With r2SCAN+rVV10, we obtain for Sc3OsC4 (space group Immm) an average volume per atom of 11.4 Å3/atom. In the lab, it shows a volume of 11.51 Å³/atom (293 K, diffraction).

Calculations on tetragonal silver gallium sulfide with the study of doping limits (r2SCAN, against HSE06's band edges) yield an n-type Fermi-level pinning position below the conduction band edge of 0.614 eV and a p-type doping limit above the VBM of -0.15 eV.

Calculations on In2SbSe (space group I41/amd) with r2SCAN yield a D_calc of 6.75 g/cm^3, an energy above the lowest-energy combination of other phases of 104 meV atom⁻¹, an E_coh of 2.83 eV atom⁻¹ and an electronic DOS g(E_F) of 0.27 per eV per atom.

With r2SCAN, we obtain for YCu2O4(111) (space group C2/c, no. 15) a ΔE_ads of undissociated H2 at the r²SCAN level of -0.72 eV.

With GW (G0W0@r2SCAN), we obtain for MgIn2Se2S2 (space group R-3m, no. 166) (start: r²SCAN) a calculated VBM–CBM gap of 2.57 eV.

Calculations on In2Te (space group Fmmm) with r2SCAN yield a heat of formation of -0.22 eV atom⁻¹. In experiments on In2Te (orthorhombic, Pnnm), the formation enthalpy is -79.9 kJ/mol (298 K).

With r2SCAN, we obtain for La2H4Se (space group R-3m) an ε_elec from r2SCAN of 6.55.

Calculations on Ag2Ga2TeSe3(101) (space group C2, no. 5) with r2SCAN yield a surface energy of 0.35 J/m^2.

Calculations on Zr7TaO16 (space group P1) with r2SCAN yield a heat of formation of -3.59 eV atom⁻¹.

With r2SCAN, against HSE06's band edges, we obtain for a Zn_i center in Sr3CaO4 (space group Pm-3m, no. 221) a donor ionization energy ΔE_D from the conduction band edge of 1.24 eV and a deepest defect transition level, from the nearer of the VBM and CBM of 1.24 eV.

Calculations on Ni2ZnSi (space group Fm-3m, no. 225) with r2SCAN yield a bulk modulus of 199 GPa.

Calculations on Rh2TaGa(101) (space group I4/mmm, no. 139) with r2SCAN yield a vacuum work function of 4.71 eV.

With r2SCAN+rVV10, we obtain for ScSiTe3 (space group P-31m, no. 162) an average volume per atom of 30.7 Å3/atom.

With r2SCAN, we obtain for Fe2Rh5Ge(010) (space group Pbam, no. 55) a vacuum work function of 4.59 eV.

With the study of a defect (r2SCAN, against HSE06's band edges, with one trapped carrier's self-interaction removed), we obtain for a Mg_Si center in bismuth metasilicate (space group Cmc2_1, no. 36) a defect formation energy at mid-gap under the most favorable growth conditions of 0.42 eV.

With r2SCAN+rVV10, we obtain for the (01-15) surface of NaNbO3 (space group R3c) a surface energy of 1.24 J/m^2.

With r2SCAN, we obtain for the (10-11) surface of YCu2P2 (space group P-3m1) a surface energy of 0.76 J/m^2.

Calculations on TcAl2 (space group I4/mmm, no. 139) with r2SCAN (remark: the magnetic order is undecided) yield a net spin moment of 0.27 μ_B/atom.

With r2SCAN, we obtain for La3SiN (space group Pnma, no. 62) a heat of formation of -0.96 eV atom⁻¹.

Calculations on Ta3W(112) (space group Immm, no. 71) with r2SCAN yield a vacuum work function of 4.83 eV.

Calculations on wulfenite (PbMoO4) (space group I41/a) with HSE06 yield a calculated minimum direct band gap of 4.12 eV, a D_calc of 6.70 g/cm^3 and an energy above the lowest-energy combination of other phases of -75 meV atom⁻¹. In experiments on it, the density is 6950 kg/m³ (scheelite, 298 K).

Calculations on calcium zirconium borate (space group R-3, no. 148) with DD-r2SCANH with spin-orbit coupling yield a difference between the lowest direct and fundamental band gaps (E_dir − E_g) in DD-r2SCANH of 0.00 eV.

Calculations on MgPd8Zn2 (space group C2/m, no. 12) with r2SCAN yield a heat of formation of -0.42 eV atom⁻¹.

With r2SCAN, we obtain for the (110) surface of AlTiN2 (space group P4/mmm) a vacuum work function of 2.43 eV.

Calculations on La5PSe4 (space group I4/mmm) with r2SCAN+rVV10 yield a bulk modulus of 76 GPa.

Calculations on Cu3VO6 (space group Cmc2_1, no. 36) with r2SCAN (remark: without LO-TO splitting) yield a highest phonon wavenumber at q = 0 (without LO–TO splitting) of 940 cm^-1.

With r2SCAN+U, we obtain for V7O13 (space group P-1, no. 2) a net spin moment of 0.45 μ_B/atom.

With r2SCAN, we obtain for dilute-limit Nb incorporation in NbRu15B24 (space group P3m1, no. 156) a dopant solution energy of -0.44 eV, a dopant solution energy at the solubility limit of 1.55 eV, a change in supercell volume induced by a single dopant atom of 4.4 Å3 and a dopant–vacancy binding energy of 0.00 eV.

Calculations on Sc6Os7Al16(100) (space group Fm-3m, no. 225) with r2SCAN (remark: on the second side of (100), C next to Os and Sc, H to Os) yield a r²SCAN barrier height E_b for dissociative chemisorption of gaseous CH4 of 0.544 eV, a r2SCAN activation energy for dissociation of adsorbed CH4 of 0.75 eV and an E_TS(CH4 dissociation, r²SCAN) of 0.54 eV.

Calculations on the (11-20) surface of Sr3CoN3 (space group P63/m) with r2SCAN yield a surface energy of 0.83 J/m^2.

With HSE06+TS (on r2SCAN+rVV10's structures), we obtain for Al2Si4O10(O2) (space group P-1, no. 2) (scheme: MBD-FI, parts: layers) an interlayer binding energy at the HSE06+TS level of 20.5 meV Å⁻².

With r2SCAN, we obtain for the (102) surface of Na2ZnV2O7 (space group P-421m) a surface energy of 0.37 J/m^2.